First-principles data

When Ge4 Ru3 Sb3 [Im3̄m] is calculated with r2SCAN, the crystal density is 8.75 g/cc, the decomposition energy (negative if stable) is 102 meV atom⁻¹ and the E_coh per atom is 4.35 eV atom⁻¹.
When delafossite AuAlO₂ [R3̄m] is calculated with HSE06, the calculated minimum direct band gap is 2.69 eV, the crystal density is 9.56 g/cc and the decomposition energy (negative if stable) is 43 meV atom⁻¹.
We ran r2SCAN on the (100) surface of Ni5Si3 [Amm2] (no spin) and found that its work function is 4.70 eV.
When the F3 N1 O1(314̄2) surface [R3m] is calculated with r2SCAN+rVV10, the surface energy γ is 0.06 J/m^2.
We ran r2SCANh, of the electrons alone, at long wavelengths on Al1 N1 O1 Zn1 [P4₁2₁2] and found that its birefringence magnitude is 0.001 and its refractive index n is 2.127.
We ran r2SCAN on Ga2 Hg1 S2 [P6̄m2] (carriers: electrons, per-atom: 0.05) and found that its r2SCAN-calculated critical temperature for superconductivity at an electron doping level of 0.05 per atom is 8.2 K, its superconducting critical temperature Tc at an electron doping of 0.05 per atom (anisotropic theory, r2SCAN) is 8.5 K, its electron-phonon coupling strength calculated with r2SCAN for 0.05 added electrons per atom is 0.93 and its Allen-Dynes logarithmic average frequency ωln for n-type doping of 0.05 carriers per atom, calculated with r2SCAN is 11.7 meV.
We ran AMSET without the carriers' screening of phonons (r2SCAN's bands fitted to HSE06's, with spin-orbit coupling) on In4S3 [Pnnm] (temperature: 600, bands: hse06, carriers: holes, doping: 19) and found that its hole mobility at 600 K (AMSET) is 21 cm² V⁻¹ s⁻¹, its AMSET hole mobility along the second-best axis at 600 K is 17 cm² V⁻¹ s⁻¹, its fraction of hole scattering due to polar phonons in the pure crystal at 600 K is 94 %, its intrinsic hole–polar-phonon scattering rate at 600 K is 188.2 per ps, its AMSET-calculated mobility at 600 K for a hole concentration of 10¹⁹ cm⁻³ is 19 cm² V⁻¹ s⁻¹ and its AMSET electrical conductivity at 600 K for a hole concentration of 10¹⁹ cm⁻³ is 31 S/cm.
When half-Heusler LaPtBi [F-43m] is calculated with r2SCAN, the crystal density is 10.80 g/cc, the E_coh per atom is 5.13 eV atom⁻¹ and the DOS(EF) is 0.006 per eV per atom.
We ran phonons alone in r2SCAN, at 300 K on Ga8 Mg2 Ni9 [R3̄m] and found that its electron λ_mfp (300 K, r2SCAN) is 15.4 nm.
We ran r2SCAN on Bi1 Te3 Y4 [Pm3̄m] and found that its ratio of the second-largest to the largest principal plasma energy is 1, its flat-surface solar absorptance is 53 %, its luminous transmittance in daylight (10 nm film) is 64 %, its −ε1/ε2 at 633 nm is 0.00, its 633 nm reflectivity is 19 % and its 633 nm reflectivity contrast between light polarizations is 0 points.
When GeSi2As3 [Cmc21] is calculated with r2SCAN+rVV10, without spin-orbit coupling, over all directions, the electron effective mass is 0.33 mₑ.
We ran r2SCAN on the (011) surface of Sn4GeSbI [Fdd2] and found that its surface energy γ is 0.23 J/m^2.
When CoSe [F-43m] is calculated with r2SCAN, the bulk modulus B is 61 GPa.
We ran HSE06 on Ca1 N5 O1 Ta3 [Cmcm] (remark: without LO-TO splitting) and found that its highest phonon wavenumber at q = 0 (without LO–TO splitting) is 883 cm⁻¹.
We ran r2SCAN on Li1 Mo2 N3 [P6₃/mcm] and found that its crystal density is 7.05 g/cc, its decomposition energy (negative if stable) is -111 meV atom⁻¹, its E_coh per atom is 5.30 eV atom⁻¹ and its DOS(EF) is 0.13 per eV per atom.
We ran r2SCAN on Ge2 Ru2 Y1 [I4/mmm] and found that its volume is 17.6 Å3/atom. Measurements on it find a volume of 17.56 Å³/atom (diffraction).
When As1 Ga3 H3 P3 [Cmc2₁] is calculated with HSEsol, the calculated VBM–CBM gap is 2.27 eV.
When the Ga2 Ge1 N4 Zn1(110) surface [I4̄2m] is calculated with r2SCAN, the surface energy γ is 1.99 J/m^2.
When pyroxmangite (MnSiO₃) is calculated with r2SCAN+U, the formation energy per atom is -2.71 eV atom⁻¹. Experiment gives MnSiO3 (rhodonite, P-1) a formation enthalpy of -1320.9 kJ/mol (298.15 K).
When Ga2 Mg1 N2 [P3m1] is calculated with HSE06 with spin-orbit coupling where it matters, averaged at 300 K, over all directions, the HSE06 mean hole effective mass mh* is 0.83 mₑ.
When wurtzite-derived orthorhombic ZnSnN₂ [Pna2₁] is calculated with HSE06, the calculated VBM–CBM gap is 1.34 eV.
When Al1 Si1 Y2 [Amm2] is calculated with PBEsol, the net magnetic moment μ is 0.00 μ_B/atom.
We ran r2SCAN+rVV10 on Bi2 Mg1 Na1 Te6 Y6 [P3m1] and found that its crystal density is 5.99 g/cc, its E_coh per atom is 4.46 eV atom⁻¹ and its DOS(EF) is 0.33 per eV per atom.
When Bi3 K8 O24 Ta5 [R3̄m] is calculated with G0W0@r2SCAN, with spin-orbit coupling where it matters, at 300 K, the n-type DOS effective mass md* at the G₀W₀ level is 0.65 mₑ.
We ran r2SCAN+D4 on HfGeTe [P4/nmm] and found that its formation energy per atom is -0.77 eV atom⁻¹.
When Br1 Lu1 O1 [P4/nmm] is calculated with r2SCAN+rVV10, the net magnetic moment μ is 0.00 μ_B/atom.
When O7 Sr9 [P6̄m2] is calculated with r2SCAN+rVV10, the crystal density is 4.58 g/cc, the decomposition energy (negative if stable) is 85 meV atom⁻¹, the E_coh per atom is 4.92 eV atom⁻¹ and the DOS(EF) is 0.20 per eV per atom.
We ran r2SCAN on the Bi2 Nb8 O7(001) surface [I4/mmm] and found that its surface energy γ is 0.10 J/m^2.
We ran HSE06 on B3 Ba4 C9 Mg2 N9 O15 [R3] and found that its formation energy per atom is -1.63 eV atom⁻¹.
We ran r2SCAN on Al1 Ge2 La1 O9 Sr2 [Cmcm] and found that its G is 45 GPa and its Young's modulus E is 115 GPa.
When F2 Mn2 O1 Se2 Sr2 [I4/mmm] is calculated with HSE06, the calculated VBM–CBM gap is 2.69 eV.
When Cu2 O3 [Fdd2] is calculated with r2SCAN+U, the crystal density is 5.89 g/cc and the decomposition energy (negative if stable) is 167 meV atom⁻¹.